51R-SiC [R3m], +1% biaxial strain in the (0001) plane
functional: SevenNet-0 (machine-learned potential)
total energy per atom referenced to zero strain: 3.081 meV/atom
mean in-plane stress (negative in compression): 4.631 GPa

strontium orthostannate [I4/mmm], on the lattice of Sr2MoO4
functional: PBEsol
calculated smallest direct gap: 3.780 eV
experimental value: unstrained Sr2SnO4 (Cmce): optical gap 4.6 eV (roughly, at an unstated temperature, by optical absorption)

WMoTe4, two-dimensional crystal, +1% biaxial strain in its plane
functional: optB86b-vdW
total energy per atom referenced to zero strain: 2.328 meV/atom
mean in-plane 2D stress (positive = tensile): 1.048 N/m

Pt2Mo2SeTe7 [Pm]
functional: r2SCAN+rVV10
electronic DOS in a window of about ±0.4 eV centered on the Fermi energy: 0.368 states/eV per atom